Computed values

When Co2CuSn4 (C2/m) is calculated with HSE12s, the density of states N(E) averaged over approximately E_F ± 0.2 eV is 0.489 states/eV per atom.

When B20 manganese monogermanide (+2% (111) biaxial strain) is calculated with r2SCAN meta-GGA, the density of states N(E) averaged over approximately E_F ± 0.2 eV is 0.554 states/eV per atom, the spin polarization near the Fermi level is -12.51 % and the highest spin magnetic moment among all atomic sites is 3.007 μ_B. As measured, MnGe (P213) has an ordered moment of 1.81 μB (for Mn, in a model of a helix of constant moment, at 1.8 K, by neutron diffraction, on a powder).

We ran DFT (PBEsol) on ScAg2Zn (Fm-3m) and found that its density of states N(E) averaged over approximately E_F ± 0.2 eV is 0.611 states/eV per atom, its Fermi velocity averaged over the Fermi surface is 5.261 10⁵ m/s, its shear modulus (VRH average) is 23.84 GPa, its polycrystalline Young's modulus (Hill) is 66.37 GPa, its single-crystal elastic constant C11 is 113.6 GPa and its single-crystal elastic constant C12 is 96.92 GPa.

When trigonal BaZrPd2Sb2 (No. 164) is calculated with MS-PBEl, the density of states N(E) averaged over approximately E_F ± 0.2 eV is 0.492 states/eV per atom.

We ran SCAN on V4Cr (R-3m) (-1% uniaxial strain along [0001]) and found that its density of states N(E) averaged over approximately E_F ± 0.2 eV is 1.396 states/eV per atom.

When monoclinic ordered Sn0.5Ge0.5 (No. 12) ((001) plane strained biaxially by +1.6%, remaining dimensions unchanged) is calculated with DFT (PBEsol), the density of states N(E) averaged over approximately E_F ± 0.2 eV is 0.054 states/eV per atom, the E_strain is 4.986 meV/atom and the mean in-plane stress σ_∥ (positive = tensile) is 1.820 GPa.

When orthorhombic In2Ga3As2Bi3 (No. 44) (-1.5% (001) biaxial strain) is calculated with r2SCAN meta-GGA, the density of states N(E) averaged over approximately E_F ± 0.2 eV is 0.070 states/eV per atom, the E_strain is 3.324 meV/atom and the mean in-plane stress σ_∥ (positive = tensile) is -1.119 GPa.

When tetragonal UWN4 (No. 123) (+1% (001) biaxial strain) is calculated with r2SCAN meta-GGA, the density of states N(E) averaged over approximately E_F ± 0.2 eV is 0.316 states/eV per atom, the E_strain is 4.709 meV/atom and the mean in-plane stress σ_∥ (positive = tensile) is 6.711 GPa.

When tetragonal Nb3Au2 (No. 139) (-0.5% (001) biaxial strain) is calculated with r2SCAN meta-GGA, the density of states N(E) averaged over approximately E_F ± 0.2 eV is 0.654 states/eV per atom, the E_strain is 0.876 meV/atom and the mean in-plane stress σ_∥ (positive = tensile) is -1.437 GPa.

We ran DFT-LDA on tetragonal CaRhPdGe2 (No. 119) and found that its density of states N(E) averaged over approximately E_F ± 0.2 eV is 0.574 states/eV per atom.

When tetragonal Ti4RuCo4Ni (No. 123) (+1.5% (001) biaxial strain) is calculated with WC, the density of states N(E) averaged over approximately E_F ± 0.2 eV is 0.946 states/eV per atom.

When orthorhombic Zr5In3 (No. 65) is calculated with DFT (PBEsol), the density of states N(E) averaged over approximately E_F ± 0.2 eV is 0.878 states/eV per atom, the shear modulus (VRH average) is 40.09 GPa, the polycrystalline Young's modulus (Hill) is 106.3 GPa, the Hill-averaged Poisson ratio is 0.325, the longitudinal sound speed in the polycrystalline material is 4.474 km s⁻¹ and the aggregate shear-wave velocity V_S is 2.276 km s⁻¹.

We ran HSE06 hybrid DFT on cubic LiCo2Si (No. 225) and found that its density of states N(E) averaged over approximately E_F ± 0.2 eV is 0.246 states/eV per atom and its Fermi velocity averaged over the Fermi surface is 8.291 10⁵ m/s.

When Mn2CoInN (P4/mmm) is calculated with WC, the density of states N(E) averaged over approximately E_F ± 0.2 eV is 0.915 states/eV per atom, the spin polarization near the Fermi level is -16.31 % and the highest spin magnetic moment among all atomic sites is 1.512 μ_B.

We ran HSE12s on tetragonal ordered CaPd2As1.5Sb0.5 (No. 115) and found that its density of states N(E) averaged over approximately E_F ± 0.2 eV is 0.421 states/eV per atom.

We ran r2SCAN meta-GGA on orthorhombic YGe2 (No. 63) (with the lattice vectors of YSi2) and found that its density of states N(E) averaged over approximately E_F ± 0.2 eV is 0.390 states/eV per atom.

When trigonal Pd2AuTe6 (No. 162) ((0001) plane strained biaxially by +2.4%, remaining dimensions unchanged) is calculated with vdW-DF, the density of states N(E) averaged over approximately E_F ± 0.2 eV is 0.557 states/eV per atom.

When SrInB2O6 (R-3) is calculated with PBEsol+D3(BJ), the density of states N(E) averaged over approximately E_F ± 0.2 eV is 0.558 states/eV per atom.

We ran MGGAC on tetragonal CoPd4Ni2Au (No. 99) and found that its density of states N(E) averaged over approximately E_F ± 0.2 eV is 0.800 states/eV per atom, its spin polarization near the Fermi level is -64.58 % and its highest spin magnetic moment among all atomic sites is 2.197 μ_B.

When rhombohedral SnSb3 (No. 166) (+2% [11-20] uniaxial strain) is calculated with r2SCAN meta-GGA, the density of states N(E) averaged over approximately E_F ± 0.2 eV is 0.288 states/eV per atom, the E_strain is 2.291 meV/atom and the uniaxial stress (tension positive) is 1.215 GPa.

We ran DFT (PBEsol) on WC-type niobium mononitride (No. 187) (sheared by +3% between the [11-20] and [1-100] axes) and found that its density of states N(E) averaged over approximately E_F ± 0.2 eV is 0.115 states/eV per atom, its E_strain is 5.823 meV/atom and its stress in shear is 5.839 GPa.

We ran HSE06 hybrid DFT on orthorhombic nickel monosilicide (No. 59) (sheared by +1.12% between the [001] and [010] axes) and found that its density of states N(E) averaged over approximately E_F ± 0.2 eV is 0.186 states/eV per atom and its Fermi velocity averaged over the Fermi surface is 8.399 10⁵ m/s.

When monoclinic YZnIn (No. 12) is calculated with AM05, the density of states N(E) averaged over approximately E_F ± 0.2 eV is 0.697 states/eV per atom.

We ran BEEF-vdW on monoclinic SrCd2YTe4 (No. 10) and found that its density of states N(E) averaged over approximately E_F ± 0.2 eV is 0.504 states/eV per atom.

When tetragonal Fe4IrRhSi2 (No. 115) is calculated with vdW-DF-cx, the density of states N(E) averaged over approximately E_F ± 0.2 eV is 0.515 states/eV per atom, the spin polarization near the Fermi level is -15.12 % and the highest spin magnetic moment among all atomic sites is 2.747 μ_B.

When rhombohedral HfAl4C5 (No. 166) is calculated with r2SCAN meta-GGA, the density of states N(E) averaged over approximately E_F ± 0.2 eV is 0.416 states/eV per atom.

When rhombohedral bismuth diselenide (No. 166) is calculated with vdW-DF-cx, the density of states N(E) averaged over approximately E_F ± 0.2 eV is 0.887 states/eV per atom.

When Cu3Au-type Ni3In (sheared by +3.6% between the [110] and [001] axes) is calculated with DFT-LDA, the density of states N(E) averaged over approximately E_F ± 0.2 eV is 1.081 states/eV per atom, the Fermi velocity averaged over the Fermi surface is 2.276 10⁵ m/s, the spin polarization near the Fermi level is -40.77 %, the highest spin magnetic moment among all atomic sites is 0.206 μ_B, the E_strain is 5.489 meV/atom and the stress in shear is 3.998 GPa.

We ran r2SCAN+rVV10 on orthorhombic NbNi2 (No. 71) (sheared by +2.4% between the [001] and [100] axes) and found that its density of states N(E) averaged over approximately E_F ± 0.2 eV is 0.698 states/eV per atom, its Fermi velocity averaged over the Fermi surface is 4.029 10⁵ m/s, its E_strain is 1.177 meV/atom and its stress in shear is 1.177 GPa.

When tetragonal BaCeMn2O6 (No. 123) is calculated with PBEsol+U, the density of states N(E) averaged over approximately E_F ± 0.2 eV is 0.914 states/eV per atom, the spin polarization near the Fermi level is 75.54 % and the highest spin magnetic moment among all atomic sites is 2.856 μ_B.

When tetragonal Ir4HgAl3 (No. 123) (with the lattice vectors of Ir4HgGa3) is calculated with SCAN+rVV10, the density of states N(E) averaged over approximately E_F ± 0.2 eV is 0.362 states/eV per atom.

When hexagonal Ti2TaC (No. 194) is calculated with OFR2, the density of states N(E) averaged over approximately E_F ± 0.2 eV is 0.894 states/eV per atom.